First-principles data

With DFT (r2SCAN), we obtain for the orthorhombic C₃ScTa₂(001) surface (Immm, No. 71) a work function of 3.51 eV. With DFT (r2SCAN), we obtain for the cubic Pd₆SiSr₂(111) surface (Fm-3m, No. 225) a work function of 3.75 eV. With DFT (r2SCAN), we obtain for the hexagonal AlC₃Ti₂W₂(10-10) surface (P6₃/mmc, No. 194) a work function of 4.06 eV. Calculations on the hexagonal BCo₄Y(11-22) surface (P6/mmm, No. 191) with DFT (r2SCAN) yield a work function of 3.95 eV. With r2SCAN+rVV10, we obtain for the tetragonal Al₂Ru₄SnZn(113) surface (P4/mmm, No. 123) a work function of 4.66 eV. With DFT (r2SCAN), we obtain for the (001) surface of ReAlGe (P4/nmm) a work function of 4.79 eV. With DFT (r2SCAN), we obtain for the hexagonal B₃V(10-12) surface (P6₃/mmc, No. 194) a work function of 4.98 eV. Calculations on the thiospinel CuS₄Zr₂(310) surface with DFT (r2SCAN) yield a work function of 4.69 eV. With DFT (r2SCAN), we obtain for the beta-molybdenum monoboride(130) surface (Cmcm, No. 63) a work function of 4.71 eV. Calculations on the orthorhombic K₂PPt₈(140) surface (Amm2, No. 38) with DFT (r2SCAN) yield a work function of 4.18 eV. With DFT (r2SCAN), we obtain for the orthorhombic PdPt₂Si(151) surface (Cmcm, No. 63) a work function of 5.26 eV. Calculations on the (111) surface of MgCoGa2 (Pnma) (no spin) with DFT (r2SCAN) yield a work function of 4.19 eV. With DFT (r2SCAN), we obtain for the orthorhombic LaS₄Y₂(130) surface (Cmcm, No. 63) a work function of 2.52 eV. With DFT (r2SCAN), we obtain for the monoclinic N₂Ti₅(31-1) surface (C2/c, No. 15) a work function of 3.05 eV. With DFT (PBEsol), we obtain for the (10-17) surface of Y2C (R-3m) a work function of 2.88 eV. As measured, Y2C (R-3m) has a work function of 2.9 eV (polycrystal, photoelectron spectroscopy). With DFT (r2SCAN), we obtain for the tetragonal Ge₂Ir₂La(100) surface (P4/nmm, No. 129) a work function of 4.02 eV. With DFT (r2SCAN), we obtain for the hexagonal NOsW₂(0001) surface (P6₃/mmc, No. 194) a work function of 5.76 eV. Calculations on the (010) surface of WNiPd (Pmmn) (no spin) with DFT (r2SCAN) yield a work function of 5.11 eV. With DFT (r2SCAN), we obtain for the tetragonal CNTa₂(101) surface (I4₁/amd, No. 141) a work function of 3.23 eV. With r2SCAN+rVV10, we obtain for the monoclinic Ge₆Lu₂Ni(001) surface (C2/m, No. 12) (treated as non-magnetic) a work function of 5.04 eV. With DFT (r2SCAN), we obtain for the (100) surface of CuNi2O4 (Fd-3m) a work function of 5.35 eV. With DFT (r2SCAN), we obtain for the (331) surface of fcc Fe (Fm-3m) a work function of 4.09 eV. Experiment gives Fe (γ, Fm-3m) a work function of 4.68 eV (photoelectric). Calculations on the tetragonal Al₂GaGeIr₄Na(001) surface (P4/nmm, No. 129) with r2SCAN+rVV10 yield a work function of 2.73 eV. With DFT (r2SCAN), we obtain for the orthorhombic B₄TiW₂(112) surface (Immm, No. 71) a work function of 4.61 eV.